DFT results

SrMg₆MnO₈ (space group P4/mmm) was studied in r2SCAN+U, where its density equals 3.98 g/cm³ and its energy above competing phases equals 223 meV/atom.

CdGa₄As₄S (space group R3m) was studied in DFT-r2SCAN, where its net magnetic moment equals 0.00 μB per atom.

Within r2SCAN+rVV10, Ba₂Pd₂Sn (space group Immm) is found to have a density of 7.31 g/cm³, an energy above competing phases of 53 meV/atom, a cohesive energy of 4.08 eV/atom and a states at Fermi level of 0.54 per eV per atom.

WO₂F (space group C2/c) was studied in harmonic phonons (r2SCAN+U, with PBEsol+U's Born charges), where its lowest optical phonon at Γ (negative if imaginary) by r2SCAN+U equals 21 cm⁻¹, its highest phonon at Γ without the LO shift by r2SCAN+U equals 937 cm⁻¹, its lowest phonon among the waves that double the cell (negative if imaginary) by r2SCAN+U equals 27 cm⁻¹, its most imaginary phonon (negative, or 0 if there is none) by r2SCAN+U equals 0 cm⁻¹, its top of the phonon spectrum by r2SCAN+U equals 938 cm⁻¹ and its mean phonon frequency by r2SCAN+U equals 350 cm⁻¹.

Within DFT-r2SCAN, Sm₂Tc₃Si₄ (space group P2₁/c) (remark: 4f moments left out) is found to have a net magnetic moment of 0.00 μB per atom.

AuInAl (space group P4/nmm) was studied in DFT-r2SCAN, where its volume equals 20.6 Å³ per atom.

Within DFT-r2SCAN, MgMnTe2 (space group R-3m) is found to have a shear modulus of 33 GPa and a Young's modulus of 83 GPa.

La₄Ti₅Si₄O₂₂ (space group C2/m) was studied in DFT-HSE06 (remark: the magnetic order is undecided), where its largest atomic moment equals 0.69 μB and its magnetisation equals 0.05 T.

Ho₂Ga₃Si (space group Pmm2) was studied in isotropic Eliashberg theory in r2SCAN, where its superconducting temperature by isotropic Eliashberg theory equals 1.3 K.

Within HSE06, on the structure from r2SCAN+U, orthorhombic CuNb₂O₆ is found to have an electronic permittivity of 4.98.

HfSnO₄ (space group Cmmm) was studied in Boltzmann equation in r2SCAN, where its share of the lattice thermal conductivity that is tunnelling between modes at 300 K by the Boltzmann equation in r2SCAN equals 1.00 %, its ratio of the best direction's lattice thermal conductivity to the worst's at 300 K by the Boltzmann equation in r2SCAN equals 1.84, its lattice thermal conductivity in its worst direction at 300 K by the Boltzmann equation in r2SCAN equals 25.41 W/(m K), its mean width of the phonons, as a share of their frequency, at 300 K by the Boltzmann equation in r2SCAN equals 1.00 %, its mean lattice thermal conductivity at 300 K by the Boltzmann equation in r2SCAN equals 33.13 W/(m K) and its mean lattice thermal conductivity in r2SCAN at 300 K in grains of 20 nm equals 9.61 W/(m K).

As measured, Ag2CdGeS4 (Pna21) has a band gap of 2.32 eV (UV/vis/NIR diffuse reflectance). Ag₂CdGeS₄ (space group Pna2₁) was studied in DFT-HSE06, where its calculated band gap equals 2.02 eV.

Within r2SCAN+rVV10, stannite-type Cu₂HgGeTe₄(103) is found to have a surface energy of 0.51 J/m².

Within DFT-r2SCAN, IrCuAl₂ (space group Fm3̄m) is found to have a resistivity at 300 K of 11.4 μΩ cm.

Mn₃Co₄Sn(114) (space group I4/mmm) was studied in DFT-r2SCAN, where its work function equals 4.37 eV.

Within DFT-r2SCAN, Mg₂CdSeS₂ (space group Cmc2₁) is found to have a density of 3.42 g/cm³, an energy above competing phases of 41 meV/atom and a cohesive energy of 3.49 eV/atom.

Within DFT-r2SCAN, stannite CuZn₂GaS₄ is found to have a lattice thermal conductivity in its best direction at 300 K by the Boltzmann equation in r2SCAN of 16.87 W/(m K).

Ga₂Ge₂O₇ (space group C2/c) was studied in DFT-r2SCAN, where its lattice thermal conductivity along a at 300 K by the Boltzmann equation in r2SCAN equals 6.93 W/(m K), its lattice thermal conductivity along b at 300 K by the Boltzmann equation in r2SCAN equals 8.01 W/(m K), its lattice thermal conductivity along c at 300 K by the Boltzmann equation in r2SCAN equals 8.15 W/(m K), its free path beyond which half of the heat is carried at 300 K by the Boltzmann equation in r2SCAN equals 83.0 nm, its mean lattice thermal conductivity with one isotope of each element at 300 K by the Boltzmann equation in r2SCAN equals 7.85 W/(m K) and its share of the heat-carrying phonons' scattering that is by four-phonon collisions at 300 K by the Boltzmann equation in r2SCAN equals 11.4 %.

CdIn2SnP4 (space group I-42m) was studied in r2SCAN+rVV10, where its net magnetic moment equals 0.00 μB per atom.

Within DFT-r2SCAN, Co₃Ni₅ (space group Cmmm) is found to have a formation energy of 0.00 eV per atom.

Cr5S8 (space group C2/m) was studied in Meep, on r2SCAN, where its wire-grid extinction ratio at 193 nm equals 16.6 dB and its wire-grid transmittance at 193 nm equals 26 %.

ordered CdTe₀.₅Se₀.₅ (space group R3m) was studied in Boltzmann equation in r2SCAN, where its share of the lattice thermal conductivity that is tunnelling between modes at 300 K by the Boltzmann equation in r2SCAN equals 1.61 %, its ratio of the best direction's lattice thermal conductivity to the worst's at 300 K by the Boltzmann equation in r2SCAN equals 1.02, its lattice thermal conductivity in its worst direction at 300 K by the Boltzmann equation in r2SCAN equals 4.25 W/(m K), its mean width of the phonons, as a share of their frequency, at 300 K by the Boltzmann equation in r2SCAN equals 3.02 % and its mean lattice thermal conductivity at 300 K by the Boltzmann equation in r2SCAN equals 4.31 W/(m K).

As measured, Al4SiC4 (P63mc) has a bulk modulus of 182 GPa (powder, 295 K, energy-dispersive synchrotron X-ray diffraction to 6 GPa). Al4SiC4 (space group P63mc) was studied in r2SCAN, Reuss's bound at 300 K, where its Reuss bulk modulus at 300 K by r2SCAN equals 173.7 GPa.

Within r2SCAN+rVV10, zinc-blende BeTe is found to have a largest coupling of a longitudinal thickness vibration of 0.7 %, a largest longitudinal piezoelectric strain coefficient of 2.43 pC/N, a largest longitudinal piezoelectric stress coefficient of 0.26 C/m², a largest transverse coefficient e31,f of a clamped film of 0.22 C/m², a largest longitudinal piezoelectric voltage coefficient of 33.3 mV m/N and a largest harvesting figure e31,f²/ε of 0.7 GPa.

Within DFT-r2SCAN, TiCrAs₂(011) (space group Pmma) is found to have a surface energy of 1.15 J/m².

Within DFT-r2SCAN, La5CoIn2 (space group Pbam) is found to have a shear modulus of 15 GPa and a Young's modulus of 40 GPa.

Within DFT (LDA), In₄SbTe₃ (space group I4/mmm) is found to have a repulsion by spin fluctuations μₛ of 0.03.

Within r2SCAN, for the best-conducting or the mean polarisation, Y3MgIn2 (space group Cmmm) (remark: above a zero of ε1 at 0.58 eV that is too damped to count) is found to have an energy of the lowest plasmon for the best-conducting or the mean polarisation of 12.25 eV.

Within DFT-r2SCAN, K₂SiN₂ (space group Ibam) is found to have a lattice thermal conductivity in its best direction at 300 K by the Boltzmann equation in r2SCAN of 18.26 W/(m K).

BaZn₂O₃ (space group Immm) was studied in DFT-HSE06, where its calculated band gap equals 3.14 eV.

Within DFT-r2SCAN, Na₂Bi₄O₇ (space group C2/c) is found to have an electronic permittivity by r2SCAN of 4.26.

CaTe (space group Pm-3m) was studied in PBE0, of the electrons alone, at long wavelengths, where its birefringence equals 0.000 and its refractive index equals 2.711.